DFT results

| formula | symmetry | measured | functional | remark | result |
|---|---|---|---|---|---|
| monoclinic TaKOBr$_{4}$ | C2, no. 5 | - | r2SCAN | - | energy of formation -1.8 eV/atom |
| tetragonal PbBe$_{2}$SiAs$_{4}$ | I$\bar{4}$, no. 82 | - | r2SCAN | - | bulk modulus 71 GPa |
| monoclinic Ta$_{2}$O$_{13}$Se$_{4}$ | Pc, no. 7 | - | HSE06 | - | calculated band gap 4.1 eV |
| Ba10Ge7O3 | P-6m2 | - | Meep, on r2SCAN+rVV10 | - | wire-grid extinction ratio at 248 nm 24.7 dB; wire-grid transmittance at 248 nm 44 % |
| monoclinic Y$_{2}$GeO$_{5}$ | C2/c, no. 15 | - | r2SCAN | - | lattice thermal conductivity in its best direction at 300 K by the Boltzmann equation in r2SCAN 3.37 W/(m K) |
| orthorhombic Bi$_{5}$O$_{7}$I | Ibca, no. 73 | - | r2SCAN with the gap of HSE06, with independent particles | - | film's extinction coefficient k at 365 nm 0.00; film's refractive index n at 365 nm 2.65 |
| cubic Ti$_{3}$Sb | - | volume 17.76 Å³/atom (diffraction) | r2SCAN | - | volume 18 Å³/atom |
| CuIn2Se3I | Cm | - | r2SCAN | - | energy of formation -0.6 eV/atom |
| monoclinic WK$_{2}$O$_{4}$(20$\bar{1}$) surface | C2/m, no. 12 | - | r2SCAN+U | - | ionization energy 5.1 eV |
| Ba4Ag3Mn2O4Se4 | Ibam | - | PBEsol+DMFT at 600 K | with mostly assumed scattering | paramagnet's electronic thermal conductivity at 600 K by DMFT 1.3 W/(m K); paramagnet's power factor at 600 K by DMFT 5.4 μW/(cm K²) |
| monoclinic PtCu$_{2}$Y$_{2}$Sr$_{2}$BaO$_{10}$ | Cm, no. 8 | - | derived from displacements and Berry phases for the dielectric response (r2SCAN+U) | - | lowest polar vibration 59 cm⁻¹ |
| tetragonal GaInAg$_{2}$Te$_{4}$ | I$\bar{4}$, no. 82 | AgGa0.5In0.5Te2 (alloy, I-42d): band gap 1.16 eV (film, 295 K, optical absorption edge) | HSE06 | - | calculated band gap 1.1 eV |
| orthorhombic Au$_{2}$BaSiS$_{4}$ | I222, no. 23 | - | r2SCAN+rVV10 | - | energy of formation -1.0 eV/atom |
| calcium ferrite-type CaAl2O4 | Pnma | CaAl2O4 (monoclinic, P21/c): density 2.98 g/cm³ (298 K) | HSE06 | - | calculated least direct gap 6.76 eV; density 4.00 g/cm³; energy above competing phases 45 meV/atom |
| trigonal Sc$_{4}$Rb$_{2}$O$_{7}$(11$\bar{2}$0) surface | P$\bar{3}$1m, no. 162 | - | r2SCAN | - | ionization energy 5.1 eV |
| Cu3Ag2 | P4/nmm | - | r2SCAN | - | energy of formation 0.0 eV/atom |